Simulation summary

Ga2TeSe (space group P-6m2), at 2 GPa by PET-MAD-S 1.6+D3(BJ) (machine-learned potential) => cell volume per atom 25.6 Å3/atom
CuPt-ordered GaAlAs2 (space group R3m), +3% uniaxial strain along [1-100] by DFT (PBE) => cell volume per atom 24.2 Å3/atom
trigonal GeSi₁₅ (space group P3m1) by Tersoff (force field) => cell volume per atom 20.2 Å3/atom
orthorhombic Ti₂N₂ClBr (space group Pmm2), (001)-plane biaxial strain: -0.75% by MACE-MPA-0+D3(BJ) (machine-learned potential) => cell volume per atom 17.2 Å3/atom
rhombohedral LaRbS₂ (space group R3̄m), (101̄0)-plane biaxial strain: -2.4% by r2SCAN meta-GGA => cell volume per atom 29.9 Å3/atom [measured: unstrained LaRbS2 (R-3m): volume = 30.54 Å³/atom (293 K, diffraction)]
normal spinel magnesium indium oxide, at p = 5 GPa by DFT (PBEsol) => cell volume per atom 12.4 Å3/atom
K3W4O12 (space group Im-3m), +2% uniaxial strain along [001] by PET-MAD-S 1.6 (machine-learned potential) => cell volume per atom 12.6 Å3/atom
trigonal Zn₆SSe₃Te₂ (space group P3m1) by DFT-LDA => cell volume per atom 23.1 Å3/atom
orthorhombic IrRu₂NbO₈ (space group Imm2), at p = 10 GPa by r2SCAN meta-GGA => cell volume per atom 10.5 Å3/atom
hexagonal Co₂Fe (space group P6̄m2), at p = 4 GPa by DFT (PBEsol) (remark: doubtful) => cell volume per atom 9.9 Å3/atom
orthorhombic Ga₂In₂P₃Sb (space group Amm2), (010)-plane biaxial strain: +3% by PBEsol+D3 => cell volume per atom 25.8 Å3/atom
hexagonal Co₃YB₂ (space group P6/mmm) by DFT (PBE) => cell volume per atom 10.9 Å3/atom [measured: volume = 11.11 Å³/atom (diffraction)]
hexagonal SnGaNi₆ (space group P6̄m2) by DFT-LDA => cell volume per atom 11.4 Å3/atom
trigonal ZnMgO₂ (space group P3m1), under uniaxial strain of -3% in the [112̄0] direction by MACE-MPA-0 (machine-learned potential) => cell volume per atom 12.1 Å3/atom
trigonal Si₂GeSn (space group P3m1), (0001)-plane biaxial strain: +1.5% by GFN1-xTB (tight binding) => cell volume per atom 25.6 Å3/atom
orthorhombic platinum digermanide (space group Pnnm) by PET-OMat-S (machine-learned potential) => cell volume per atom 18.2 Å3/atom [measured: volume = 17.39 Å³/atom (diffraction)]
hexagonal VAl (space group P6̄m2), (0001)-plane biaxial strain: -0.75% by MACE-MPA-0 (machine-learned potential) => cell volume per atom 14.4 Å3/atom
WC-type NbN (space group P-6m2) by r2SCAN meta-GGA => cell volume per atom 10.9 Å3/atom [measured: volume = 10.44 Å³/atom (diffraction)]
tetragonal Cd₄La (space group I4/mmm) by DFT (PBEsol) => cell volume per atom 24.5 Å3/atom
trigonal Al₂Zr₄CN (space group P312) by PET-OMat-S (machine-learned potential) => cell volume per atom 17.0 Å3/atom
W2Mo2SeTe7 (space group Pm), +2% biaxial strain in the (001) plane by PBE+D3(BJ) => cell volume per atom 24.5 Å3/atom
Cd3SSe2 (space group Imm2) by Stillinger-Weber (force field) => cell volume per atom 26.7 Å3/atom
cubic Laves phase lanthanum dialuminide by DFT (PBE) => cell volume per atom 22.6 Å3/atom
tetragonal Sn₂CaBaO₆ (space group P4mm) by DFT (PBE) => cell volume per atom 14.2 Å3/atom
Cd2HgTe3 (space group P3m1) by PET-OMat-S+D3(BJ) (machine-learned potential) => cell volume per atom 34.9 Å3/atom
AgW2O6 (space group Fm-3m) by DFT (PBEsol) => cell volume per atom 12.7 Å3/atom
WZrS2Te2 (space group P-6m2) by optB88-vdW => cell volume per atom 23.5 Å3/atom
monoclinic SnGeSi (space group Cm), (001)-plane biaxial strain: -1.6% by DFT (PBE) => cell volume per atom 25.7 Å3/atom
SnSe (space group P63/mmc) by PET-OMat-S (machine-learned potential) => cell volume per atom 28.3 Å3/atom [measured: SnSe (Fm-3m): volume = 27.27 Å³/atom (diffraction)]
rhombohedral Zn₃Cd₂S₅ (space group R3m), (0001)-plane biaxial strain: +1.2% by PET-OMAD-S (machine-learned potential) => cell volume per atom 21.7 Å3/atom
In8Te3Se3S2 (space group Pm) by PBE+D3 => cell volume per atom 32.2 Å3/atom
orthorhombic Sn₂CuAu (space group Pmma), under uniaxial strain of +3% in the [010] direction by SevenNet-0 (machine-learned potential) => cell volume per atom 21.7 Å3/atom